compound, space group, system, functional, remark, result, measured
NaPr(CO3)2, Pmc21, start: r²SCAN, GW (G₀W₀@r²SCAN), 4f levels left out, calculated bandgap energy 8.2 eV, -
BaPt2Ga2, P21/c, (110)-oriented surface, r2SCAN, "on (110), nearest to Pt", kinetic barrier to dissociative adsorption of H2 gas with the r2SCAN meta-GGA 0.06 eV, -
Y2AsO, Pmmn, -, r²SCAN+rVV10, "metallic, and in good metals electrons carry most of the heat", Debye-averaged speed of sound 3.41 km s⁻¹; highest acoustic velocity v_max over all propagation directions 6.29 km s⁻¹; min. single-crystal sound speed (all directions) 2.62 km s⁻¹; Zac (polycrystalline) 29.6 MRayl; Cahill's glass limit of the phonon thermal conductivity at room temperature 0.78 W m⁻¹ K⁻¹, -
Ba2MnGe2O7, P-421m, -, r2SCAN, -, max. atomic moment 4.01 Bohr magnetons; Js 0.00 T; min(E_non-FM) − EFM -4 meV per magnetic atom, -
BaIrZn3, I4mm, -, r2SCAN, -, ρ 8.01 g/cm³; energy above the lowest-energy combination of other phases 187 meV per atom; cohesive energy (E_coh) 2.93 eV/atom; total density of states (TDOS) at EF 0.48 per eV per atom, -
Zr4MoC5, R-3m, -, r2SCAN, -, atomic volume 12 Å3/atom, -
CaInF5, C2/c, -, r2SCAN, -, ρ 3.68 g/cm³; energy above the lowest-energy combination of other phases 32 meV per atom; cohesive energy (E_coh) 4.64 eV/atom, -
PuNi2Ga, Pmma, (001)-oriented surface, r2SCAN, -, non-dissociative N2 adsorption energy with the r2SCAN functional -0.48 eV, -
strontium orthogermanate, I4/mmm, -, r2SCAN, -, formation energy from the elements -2.7 eV/atom, -
Ni4Al3Si, R3, -, r2SCAN, -, ρ 6.10 g/cm³; energy above the lowest-energy combination of other phases 0 meV per atom; cohesive energy (E_coh) 4.89 eV/atom; total density of states (TDOS) at EF 0.24 per eV per atom, -
YCu4Al, Cmmm, (100)-oriented surface, r2SCAN, -, surface energy per unit area 1.6 J/m^2, -
Cs2ZnTe2, Ibam, -, r2SCAN, -, K0 16 GPa, -
Ca2MoO5, P1, -, HSE06, -, calculated bandgap energy 3.5 eV, -
Co2VSi, Fm-3m, -, r2SCAN, -, G 110 GPa; E-modulus 287 GPa, -
Ta2Te, P4/nmm, -, r2SCAN, -, atomic volume 22 Å3/atom, -
NiAs-type PtSb, P63/mmc, -, r2SCAN, -, atomic volume 21 Å3/atom, volume = 20.20 Å³/atom (diffraction)
rock-salt HfC, Fm-3m, (100) surface, r2SCAN, -, surface energy per unit area 1.9 J/m^2, "HfC (phase not stated): mean surface energy = 1.825 J/m² (1773 K, multiphase equilibrium)"
Rh2O3(II)-type gallium oxide, -, -, HSE06, -, calculated bandgap energy 4.3 eV, Ga2O3 (C2/m): band gap = 4.8 eV
Ca3Mn2Ir2O12, P1, -, r2SCAN, -, max. atomic moment 2.59 Bohr magnetons; Js 0.11 T; Fermi-level spin polarization magnitude 100 %; min(E_non-FM) − EFM -34 meV per magnetic atom, -
scheelite-type europium(II) molybdate, -, -, r²SCAN+U, -, formation energy from the elements -2.7 eV/atom, -
ZrPd6Au5, Cmmm, (021) surface, r2SCAN, -, surface energy per unit area 1.5 J/m^2, -
anatase titanium dioxide, -, metal: Al, r2SCAN, -, onset voltage of reduction relative to aluminum 0.75 V; first-step Al uptake capacity 151 mAh/g, -
CdI2-type rhodium ditelluride, -, -, r²SCAN+D4, -, elongation of the equilibrium morphology 1; particle flatness (Wulff model) 2; Wulff area fraction of the main facet family 40 %; mean surface energy of the equilibrium morphology 0.61 J/m^2; formation energy at a particle size of 5 nm -0.308 eV/atom; sphericity of the equilibrium crystal shape 0.85, -
high-temperature clinoenstatite (magnesium metasilicate), -, "neutral Si monovacancy, Si-rich conditions", r2SCAN, -, energy of formation 12.8 eV, -
Y4AgTe, Pnma, -, r²SCAN+rVV10, -, atomic volume 27 Å3/atom, -
TaWTe4, Pmn21, neutral W monovacancy, r²SCAN+rVV10, -, change in total cell magnetization due to one vacancy 0.00 Bohr magnetons, -
Cu2SnSe2S, Cmc21, -, r2SCAN, -, atomic volume 22 Å3/atom, -
C6Te2F12, P21/c, -, r2SCAN, -, formation energy from the elements -1.3 eV/atom, -
Pt3Si2, Cmcm, -, r2SCAN, -, ρ 14.21 g/cm³; energy above the lowest-energy combination of other phases 71 meV per atom; cohesive energy (E_coh) 5.94 eV/atom; total density of states (TDOS) at EF 0.30 per eV per atom, -
HgBeTe2, I-42d, substitutional Sn on the Te site, "r²SCAN+rVV10, against HSE06's band edges", -, donor CTL below the CB minimum 1.52 eV; EA − EV 0.53 eV; distance of the deepest charge transition level from the closer band edge 0.95 eV, -
Ag16Zn8TiSi7Se32, I-4, -, HSE06, -, calculated bandgap energy 2.0 eV, -
Ho2NiSi3, Fmmm, (111)-oriented surface, the study of adsorption in HSE06 (starting from r²SCAN's structures), -, adsorption energy E_ads of H at the HSE06 level -0.44 eV; HSE06 adsorption energy of CH3 0.24 eV; HSE06 adsorption energy difference E_ads(H) − E_ads(CH3) -0.68 eV, -